Calculated properties

Compound & Space group & Case & experiment & Method & Result \\
\hline
Mg$_7$La & P4/mmm & +1% biaxial strain parallel to (001) & - & PBE+SOC & DOS at E$_F$ 0.547 states/eV per atom \\
La$_2$Sc$_2$SnSi & I4mm & - & - & PET-OMAD-S (machine-learned potential) & bulk modulus 61 GPa \\
LaScO3 & P3m1 & - & LaScO3 (Pnma): band gap 6.0 eV (onset of optical conductivity) & GW (G₀W₀@PBE) & computed direct gap E$_g$,dir 5.513 eV \\
ordered Sc$_{0.125}$Al$_{0.875}$N & Cm & shear strain of +4.5% between the [100] and [001] directions & - & DFT (PBEsol) & harmonic average of the effective mass of holes over crystal directions 0.800 m_e; energy difference ΔE with respect to the unstrained lattice 7.098 meV/atom; shear component of the stress tensor 4.650 GPa \\
La2RuTiO6 & Fm-3m & - & - & PET-OMat-S (machine-learned potential) & atomic volume 12.4 A^3/atom \\
PbSrTi$_2$O$_6$ & Fm$\bar{3}$m & at the lattice parameters of BaSrTi$_2$O$_6$ & - & DFT (PBE) & computed direct gap E$_g$,dir 1.913 eV \\
K2NiF4-type Rb$_2$MgF$_4$ & I4/mmm & - & - & DFT (PBEsol) & stiffness matrix element C33 76.82 GPa; stiffness matrix element C44 14.37 GPa; Poisson's ratio (Voigt–Reuss–Hill average) 0.286; longitudinal wave speed c$_L$ in a polycrystal 4.353 km/s; v$_t$ (polycrystal) 2.384 km/s; Θ$_D$ (elastic) 313.6 K \\
Sr$_3$Hf$_2$SnO$_9$ & P4/mmm & - & - & GLLB-SC & computed bandgap energy 5.53 eV \\
AgCuIn2 & Pmm2 & at 8 GPa & - & MACE-MPA-0 (machine-learned potential) & atomic volume 18.2 A^3/atom \\
V$_6$GaSn & Pm$\bar{3}$ & ISPIN = 1 & - & DFT (PBEsol) & atomic volume 13.9 A^3/atom \\
ordered InAs$_{0.25}$Sb$_{0.75}$ & P3m1 & - & - & PET-OMat-S (machine-learned potential) & E$_{form}$ -0.13 eV atom⁻¹ \\
BaSrTi$_2$O$_6$ & Cm & - & - & PET-MAD-S 1.6 (machine-learned potential) & atomic volume 12.5 A^3/atom \\